{"compound": "Ti4TaRu3Cu2", "space_group": "Cm", "method": "HSE06 hybrid DFT", "density of states within about 0.4 eV of the Fermi level [states/eV per atom]": 0.414}
{"compound": "Al6Cu3Co", "space_group": "P3m1, trigonal", "method": "r2SCAN meta-GGA", "density of states within about 0.4 eV of the Fermi level [states/eV per atom]": 0.187}
{"compound": "GaInNAs", "space_group": "Cm, monoclinic", "method": "HSE06 hybrid DFT", "density of states within about 0.4 eV of the Fermi level [states/eV per atom]": 0.077}
{"compound": "Zn3Ir4Si", "space_group": "I4/mmm, tetragonal", "method": "DFT (PBEsol)", "density of states within about 0.4 eV of the Fermi level [states/eV per atom]": 0.316}
{"compound": "iron monoboride", "space_group": "Cmcm, orthorhombic", "method": "r2SCAN meta-GGA", "density of states within about 0.4 eV of the Fermi level [states/eV per atom]": 0.476, "spin polarisation near the Fermi level [%]": -48.74, "largest spin moment on one atom [μB]": 2.050, "experiment": "FeB (Pnma): ordered moment 1.1 μB (for Fe, 4 K, magnetisation)"}
{"compound": "Pt4ScMgSi2", "space_group": "Amm2, orthorhombic", "system": "neutral Si monovacancy (9-fold site), 24-atom cell", "method": "HSE12s", "density of states within about 0.4 eV of the Fermi level [states/eV per atom]": 0.279}
{"compound": "ordered FeGa0.5Al0.5", "space_group": "Fm-3m, cubic", "system": "neutral Fe monovacancy, 32-atom cell", "method": "r2SCAN meta-GGA", "density of states within about 0.4 eV of the Fermi level [states/eV per atom]": 0.741, "spin polarisation near the Fermi level [%]": -54.13, "net spin moment of the cell [μB]": 32.16}
{"compound": "CrB-type nickel monoboride", "method": "MS-B86bl", "density of states within about 0.4 eV of the Fermi level [states/eV per atom]": 0.294}
{"compound": "molybdenum phosphide", "space_group": "P3m1, trigonal", "method": "r2SCAN+SOC", "density of states within about 0.4 eV of the Fermi level [states/eV per atom]": 0.393}
{"compound": "LaScAl2", "space_group": "Fm-3m", "system": "Mn substituting for Sc, 1 in 8", "method": "r2SCAN meta-GGA", "density of states within about 0.4 eV of the Fermi level [states/eV per atom]": 0.463, "spin polarisation near the Fermi level [%]": 2.92, "net spin moment of the cell [μB]": 4.609, "largest spin moment on one atom [μB]": 4.427}
{"compound": "Sc4GeCBi", "space_group": "P21/m, monoclinic", "system": "substitutional Au impurity at the Bi site, 1 in 4", "method": "HSE06 hybrid DFT", "density of states within about 0.4 eV of the Fermi level [states/eV per atom]": 0.214}
{"compound": "HfZrO", "space_group": "P21/c", "system": "Nb substituting for Zr, 1 in 8", "method": "HSEsol", "density of states within about 0.4 eV of the Fermi level [states/eV per atom]": 0.257}